GLLB-SC run on B8 BeSe, at a pressure of 2 GPa finished: CBM effective mass = 0.39 m_0
HSE06 hybrid DFT run on Na2AgTlF6 in R3, at a pressure of 5 GPa finished: CBM effective mass = 0.60 m_0
vdW-DF2 run on Bi2O2Se in I4/mmm, +1.5% shear strain between [001] and [100] (remark: doubtful: the gap is so narrow that the bands may be inverted) finished: CBM effective mass = 0.16 m_0 [observed: unstrained Bi2O2Se (I4/mmm): electron mass 0.37 m_e (along c)]
vdW-DF-C09 run on SrMnWO6 in P312 (remark: doubtful) finished: CBM effective mass = 5.39 m_0
rev-vdW-DF2 run on Ge4SeTe3 in Pm, +1.6% strain along the [100] axis, no transverse cell relaxation (remark: doubtful: the cells may differ in a second way, such as a distortion that only some of them made, so their differences needn't come from the stated change) finished: CBM effective mass = 0.19 m_0
r2SCAN meta-GGA run on Zn6S2Te3Se in P1, at a pressure of 2 GPa finished: CBM effective mass = 0.15 m_0
DFT (PBEsol) run on La2Si2O7 in Fd-3m finished: CBM effective mass = 0.35 m_0
SCAN+rVV10 run on Pb5CdSeTe5 in P3m1, (0001) biaxial strain, ε_∥ = -2.4%, ε_⊥ = 0 finished: CBM effective mass = 0.18 m_0
rVV10 run on C6H12N3OP in R3m, at a pressure of 4 GPa finished: CBM effective mass = 0.95 m_0
DFT (PBEsol) run on Cd3Zn2Te4Se in Cm, at a pressure of 6 GPa finished: CBM effective mass = 0.08 m_0
mBJ run on KYbO2 in R-3m finished: CBM effective mass = 0.75 m_0
r2SCAN meta-GGA run on In3GaAl2Sb5P in Cm, in the In3GaAl2As5P lattice finished: CBM effective mass = 0.29 m_0
r2SCAN meta-GGA run on Sr2PI in R-3m, on the lattice of Sr2AsI finished: CBM effective mass = 0.47 m_0
DFT (PBEsol) run on InAl5P6 in C222 (remark: doubtful) finished: CBM effective mass = 0.33 m_0
r2SCAN meta-GGA run on tetragonal LaVO4 in I41/amd finished: CBM effective mass = 1.24 m_0
r2SCAN meta-GGA run on In2GaBNP3 in P1, -1% equibiaxial strain in (010) finished: CBM effective mass = 0.18 m_0
HSE06+D3 run on CO2 in Pnma, at a pressure of 2 GPa finished: CBM effective mass = 0.77 m_0
r2SCAN meta-GGA run on Sc2In3YN6 in P3m1 finished: CBM effective mass = 0.57 m_0
GLLB-SC run on C6H6N2O4S in Cc, at a pressure of 4.5 GPa (remark: doubtful) finished: CBM effective mass = 5.21 m_0
HSE06 hybrid DFT run on AuInGeSe2S2 in C2, under uniaxial strain of -1.6% in the [100] direction finished: CBM effective mass = 0.17 m_0
WC run on MgCd2Te3 in P3m1 finished: CBM effective mass = 0.09 m_0
r²SCAN+D3(BJ) run on AgBC4PN3 in R3m, under uniaxial strain of +1.2% in the [11-20] direction (remark: doubtful) finished: CBM effective mass = 3.31 m_0
rev-vdW-DF2 run on Sr2CN2H2 in P-3m1 finished: CBM effective mass = 0.82 m_0
DFT (PBEsol) run on GaAlAs2 in Pmc21 (remark: doubtful) finished: CBM effective mass = 0.09 m_0